Simulation summary

Q: What does DFT-PBEsol give for ordered Rb1.5Li0.5O (Pn-3m)?
A: The volume is 22.3 Å³/atom.

Task: estimate the PBE+SOC result for ordered GaSb0.25As0.5P0.25 (P-42m) (remark: doubtful: the gap is so narrow that the bands may be crossed or inverted).
Answer: calculated smallest direct gap 0.088 eV

Task: estimate the DFT (LDA) result for ordered AlAs0.5Sb0.5 (R3m).
Answer: formation energy -0.26 eV/atom

Q: What does PET-OMAD-S (machine-learned potential) give for ordered CdSe0.5Te0.5 (R-3m) (+2.4% uniaxial strain along [0001])?
A: The energy relative to the unstrained cell is 2.218 meV/atom and the uniaxial stress, positive in tension is 1.113 GPa.

Q: What does DFT-HSE06 give for WFe2Al (I4/mmm)?
A: The magnetic moment is 0.00 μB/atom.

Task: estimate the DFT-PBEsol result for NbFePb2O6 (P4/mmm) (on the lattice of Ba2FeNbO6).
Answer: calculated band gap 0.00 eV
In the lab, unstrained PbFe0.5Nb0.5O3 (perovskite, Cm) shows a band gap of 2.55 eV (powder, UV-Vis spectroscopy).

Task: estimate the LDA (VWN) result for VWSSe3 (P3m1) (on the lattice of WMoSSe3).
Answer: magnetic moment 0.11 μB/atom

Task: estimate the DFT (LDA) result for CoRuMoTi3 (P4mm).
Answer: density of states within about 0.2 eV of the Fermi level 0.803 states/eV per atom and largest spin moment on one atom 0.000 μB